Q: What does GGA-PBE give for MnCo2Au in Pmm2?
A: The density of states within about 0.2 eV of the Fermi level is 0.930 states/eV per atom, the mean Fermi velocity is 2.300 10⁵ m/s, the spin polarisation near the Fermi level is -65.61 % and the largest spin moment on one atom is 3.456 μB.

Task: estimate the r2SCAN+D3(BJ) result for ordered AlTe₀.₂₅Se₀.₃₇₅S₀.₃₇₅ in No. 8.
Answer: electron effective mass 0.48 m_e

Q: What does DFT-LDA give for ordered NbS₁.₅Se₀.₅ in No. 160?
A: The density of states within about 0.2 eV of the Fermi level is 0.877 states/eV per atom.

Task: estimate the WC result for CdMnTe₂ in No. 31 (remark: not the ground state).
Answer: theoretical band gap 0.33 eV
In experiments on CdMnTe2 (alloy, F-43m), the band gap is 2.1 eV (293 K, optical absorption edge).

Task: estimate the rigid-ion Morse (force field) result for GeSi₂O₆ in No. 5.
Answer: volume 13.7 Å³/atom

Q: What does mBJ give for ordered GaSe₀.₅S₀.₅ in No. 186 (under uniaxial strain of -1% in the [1-100] direction)?
A: The hole mass (harmonic mean over directions) is 0.487 m_e.

Task: estimate the GGA-PBE result for La2NiO4 in Fmmm.
Answer: magnetic moment 0.00 μB/atom

Q: What does GGA-PBEsol give for Ta₅VN₆ in No. 174 (under uniaxial strain of -0.5% in the [1-100] direction)?
A: The volume is 10.9 Å³/atom.

Q: What does Buckingham (force field) give for TiO₂ in No. 154?
A: The volume is 21.4 Å³/atom.
In experiments on TiO2 (P42/mnm), the volume is 10.39 Å³/atom (300 K, diffraction).

Q: What does CHGNet 0.3.0+D3(BJ) (machine-learned potential) give for ordered Hf₀.₅Zr₀.₅O₂ in No. 4 (-1.2% isotropic strain within the (001) plane)?
A: The volume is 11.6 Å³/atom.

Q: What does GGA-PBE give for PtPb in No. 194 (-1% isotropic strain within the (10-10) plane)?
A: The density of states within about 0.2 eV of the Fermi level is 0.509 states/eV per atom, the mean Fermi velocity is 7.631 10⁵ m/s, the energy relative to the unstrained cell is 2.011 meV/atom and the mean in-plane stress, positive in tension is -1.449 GPa.

Q: What does DFT-LDA give for a freestanding sheet of ordered Hf₀.₅Ti₀.₅S₃ (+2% in-plane biaxial strain)?
A: The hole mass (harmonic mean over directions) is 0.483 m_e, the energy relative to the unstrained cell is 7.018 meV/atom and the mean in-plane stress, positive in tension is 2.701 N/m.